| compound | space group | system | method | volume [Å3/atom] | lab value |
|---|---|---|---|---|---|
| GdIr2Si2 | I4/mmm | - | r2SCAN | 16.6 | - |
| NdPd6Pb | P4/mmm | - | r2SCAN | 17.5 | - |
| LiGaSe2 | No. 122 | - | r2SCAN+rVV10 | 23.0 | LiGaSe2 (Pna21): volume 22.98 Å³/atom (diffraction) |
| LaWN3 | No. 12 | no spin | r2SCAN | 19.5 | - |
| LiAlSi2O6 | P1 | - | r2SCAN+D4 | 14.7 | LiAlSi2O6 (C2/c): volume 9.72 Å³/atom (diffraction) |
| CsLa2CuS4 | No. 63 | - | r2SCAN+rVV10 | 26.9 | - |
| Ba2YGaTe5 | Cmc21 | - | r2SCAN | 36.3 | volume 34.73 Å³/atom (153 K, diffraction) |
| Li2BaPb | Pmmn | - | r2SCAN | 29.2 | - |